First-principles data

Formula  Space group  System  Functional  Calculated band gap E_g [eV]  lab value
Ni2CuSn4  R-3m  (10-11) surface, 7.1 Å film  HISS  0.00  -
IrNi2Sb6(10-11) surface  No. 162  11.3 Å film  hybrid DFT (HSE06)  0.00  -
MgZn2Te3  Cmc21  -  BLYP  1.53  -
Hf2N2Se(11-20) surface  No. 194  5.4 Å film  MS-PBEl  1.45  -
Nb2Se3  No. 156  two-dimensional crystal, 1 layer  rVV10  0.00  bulk Nb2Se3 (P21/m): band gap = 0 eV (a metal, no gap)
MgNbCo2  -  (110) film, about 11 Å thick, with In for the outermost Mg  HSEsol  0.00  -
Ag2Cu(001) surface  No. 69  16.4 Å film  hybrid DFT (HSE06)  0.00  -
Ca3PBr3  Pm-3m  -  LC-ωPBE  7.32  -